| Compound | Space group | Case | expt. | Method | Result |
|---|---|---|---|---|---|
| InHgNa2 | F-43m | - | - | DFT-r2SCAN | modulus of elasticity in shear 14 GPa; elastic modulus 35 GPa |
| Mn3Zr2Si | R-3m | - | - | DFT-r2SCAN | total magnetic moment per atom 0.27 μB/atom |
| ZnIr2V | Fm-3m | - | - | DFT-PBE | D_calc 14.90 g cm⁻³; formation energy ΔEcp relative to the most competing phases 101 meV per atom; cohesive energy 5.61 eV atom⁻¹; density of states at the Fermi level 1.31 per eV per atom |
| Pt3Mg2Tl2Se6 | R-3m | - | - | DFT-HSE06 | calculated lowest direct bandgap 1.81 eV |
| α-Al2O3 | R-3c | - | band gap 8.7 eV (hR10, ceramic, >99% purity) | an optimally tuned hybrid | calculated VBM–CBM gap 9.89 eV |
| AlZn3Mn4 | Im-3m | - | - | DFT-r2SCAN | total magnetic moment per atom 1.84 μB/atom |
| Al5Sc2Y3B20 | Cmmm | - | - | DFT-r2SCAN | atomic volume 9.9 Å³/atom |
| TlC3F | P-3m1 | - | - | DFT-HSE06 | calculated VBM–CBM gap 0.00 eV |
| O3-CrLiO2 | - | double counting: following, kelvin: 600 | - | PBEsol+DMFT at 600 K, paramagnetic | paramagnetic DMFT band gap 2.9 eV; largest long-lived local moment along one axis in paramagnetic DMFT 2.9 μ_B; maximum instantaneous local moment along a single axis (DMFT) 3.04 μ_B |
| FeNa3O2 | Ibam | - | - | DFT-r2SCAN | ΔHf -1.21 eV atom⁻¹ |
| Pt3Sr2O8 | C2/m | - | - | DFT-r2SCAN | ΔHf -1.45 eV atom⁻¹ |
| PdMg2Eu | Cmcm | - | - | DFT-PBE | atomic volume 24.0 Å³/atom |
| IrB | P6_3/mmc | - | - | DFT-r2SCAN | ΔHf -0.22 eV atom⁻¹ |
| Be2Zr | Fd-3m | - | - | DFT-r2SCAN | largest atomic magnetic moment 0.57 μ_B; Js 0.31 T; magnitude of the spin polarization at the Fermi level 7 %; energy of the lowest non-ferromagnetic order relative to the ferromagnetic state 15.2 meV per magnetic atom |
| ZrCaTeO6 | P321 | - | - | DFT-HSE06 | calculated lowest direct bandgap 5.16 eV |
| WBaRa2O6 | R-3 | - | - | DFT-HSE06 | calculated VBM–CBM gap 4.21 eV |
| Hg3K2S4 | Ibam | - | - | DFT-HSE06 | calculated lowest direct bandgap 2.68 eV |
| CsRbGeF6 | P312 | - | - | DFT-HSE06 | calculated lowest direct bandgap 7.97 eV; D_calc 3.29 g cm⁻³; formation energy ΔEcp relative to the most competing phases 44 meV per atom |
| Al2MgSe4 | R-3m | - | - | DFT-HSE06 | calculated VBM–CBM gap 2.09 eV |
| NaRa3Os2O9 | P-3m1 | - | - | DFT-r2SCAN | D_calc 9.40 g cm⁻³; cohesive energy 5.26 eV atom⁻¹; density of states at the Fermi level 0.578 per eV per atom |
| PtRb2S2 | Immm | - | volume 26.33 Å³/atom (diffraction) | DFT-PBE | atomic volume 27.2 Å³/atom |
| AuNdSb2 | P4/nmm | - | - | r2SCAN+rVV10 | atomic volume 25.1 Å³/atom |
| Co2LuSi2 | I4/mmm | - | - | DFT-r2SCAN | modulus of elasticity in shear 111 GPa; elastic modulus 272 GPa |
| OsSe2 | Pnnm | - | OsSe2 (Pa-3): volume 17.52 Å³/atom (diffraction) | HSE06+D3 | atomic volume 17.6 Å³/atom |
| K2MgF4 | I4/mmm | - | - | DD-r2SCANH | minimum direct energy gap less the fundamental gap with the dielectric-dependent hybrid DD-r²SCANH 0.15 eV |
| CrCl2 | Immm | - | CrCl2 (Pnnm): volume 23.00 Å³/atom (diffraction) | r2SCAN+U+rVV10 | atomic volume 25.9 Å³/atom |
| InMoTi2 | F-43m | - | - | DFT-r2SCAN | atomic volume 17.7 Å³/atom |
| BeCu2BS4 | I-4 | - | - | DFT-PBE | B0 97 GPa |
| ScZrBe4 | F-43m | - | - | DFT-r2SCAN | B0 98 GPa |
| WYN3 | Pna2_1 | - | - | DFT-HSE06 | calculated VBM–CBM gap 1.67 eV |
| ScLiCl3 | Fddd | - | - | DFT-r2SCAN | largest atomic magnetic moment 0.61 μ_B; Js 0.00 T; magnitude of the spin polarization at the Fermi level 0.0 %; energy of the lowest non-ferromagnetic order relative to the ferromagnetic state -4.3 meV per magnetic atom |
| CdInO2Cl | P-3m1 | - | - | rev-vdW-DF2 | ΔHf -1.35 eV atom⁻¹ |